Li₆UHf₂N₆ in #162 | r2SCAN meta-GGA | computed band gap E_g 0.00 eV
KTeO₃F in #14 | HSE06 hybrid DFT | computed band gap E_g 4.43 eV
In₃AlAs₄ in #215 | HSE06 hybrid DFT | computed band gap E_g 1.04 eV
TiMoGa2Ge2 in P1 | r2SCAN meta-GGA | computed band gap E_g 0.00 eV
Cd₃ZnO₄ in #155 | r²SCAN+rVV10 | computed band gap E_g 0.55 eV; vs lab value: Cd3ZnO4 (alloy, Fm-3m): optical gap = 2.8 eV
Ru₂IrPt₂Au₂ in #62 | r2SCAN meta-GGA | computed band gap E_g 0.00 eV
B1 AlN | HSE06 hybrid DFT | computed band gap E_g 6.08 eV; vs lab value: AlN (phase not stated): band gap = 6.2 eV (extrapolated to 0 K, Varshni fit)
K₂CdO₂ in #60 | HSE06 hybrid DFT | computed band gap E_g 2.78 eV
RbIn₄As₃S₂ in #115 | r²SCAN+rVV10 | computed band gap E_g 0.62 eV
K₃LaAs₂ in #72 | HSE06 hybrid DFT | computed band gap E_g 1.36 eV
Ag₈Be₄Sn₂TaMoTe₁₆ in #1 | r²SCAN+rVV10 | computed band gap E_g 0.18 eV
Ti₄SiB₆ in #187 | r2SCAN meta-GGA | computed band gap E_g 0.00 eV